DFT results

When K₂Na₂PoSe (space group P4/nmm, tetragonal) is calculated with DFT (PBEsol), the enthalpy of formation is -1.0 eV per atom.
When LuMn₂Sn₂ (space group I4/mmm, tetragonal) is calculated with HISS (remark: not the ground state), the calculated band gap is 0.0 eV.
When CH₄N₂Se (space group Pmc2₁, orthorhombic) is calculated with HSE06+D3 (remark: doubtful: two programs disagree under rVV10), the lattice parameter c is 7.727 Å.
When Ba₆SiGeO₂ (space group I4̄2m, tetragonal) (+3% strain applied along the [110] axis) is calculated with HSE12s, the calculated band gap is 0.2 eV.
We ran SevenNet-0 (machine-learned potential) on Cd₃HgSe₄ (space group Pm3̄m, cubic) and found that its average volume per atom is 24 Å^3/atom.
When TiCoSi (space group Pnma, orthorhombic) (-1% strain applied along the [100] axis) is calculated with LAK, the DOS within ~0.4 eV of EF is 0.692 states/eV per atom.
When Hg5ZnSe5Te (space group Pmm2) is calculated with DFT (LDA), the average volume per atom is 28 Å^3/atom.
When CoNiSn (space group F4̄3m, cubic) is calculated with PET-OMat-S (machine-learned potential) (remark: not the ground state), the VRH shear modulus G is 24.58 GPa, the aggregate Young's modulus Y (VRH) is 68.96 GPa, the second-order elastic constant C11 is 149.0 GPa, the second-order elastic constant C12 is 103.2 GPa, the second-order elastic constant C44 is 25.76 GPa and the Poisson's ratio (Voigt–Reuss–Hill average) is 0.403.
When C16H28N2O2Zn (space group C2) is calculated with r2SCAN+D3(BJ) (remark: doubtful: the cell isn't fully relaxed), the average volume per atom is 8 Å^3/atom. Experiment gives it a volume of 8.84 Å³/atom (110 K, diffraction).
We ran optPBE-vdW on MnPb2 (space group I4/mcm) (remark: not the ground state) and found that its DOS within ~0.4 eV of EF is 0.771 states/eV per atom, its spin polarization near EF is -25.65 % and its largest atomic spin magnetic moment is 3.123 μB.
We ran DFT (PBEsol) on Mn₈Ge (space group I4/mmm, tetragonal) ((001) plane strained biaxially by -0.8%) and found that its DOS within ~0.2 eV of EF is 1.225 states/eV per atom, its total energy per atom referenced to zero strain is 1.342 meV/atom and its mean in-plane stress (negative in compression) is -2.435 GPa.
When Mg4Sn3GeAs8 (space group P1) (+2% uniaxial strain along [001], other dimensions held) is calculated with mBEEF, the directional harmonic mean hole mass ⟨1/mh*⟩⁻¹ is 0.246 m_e.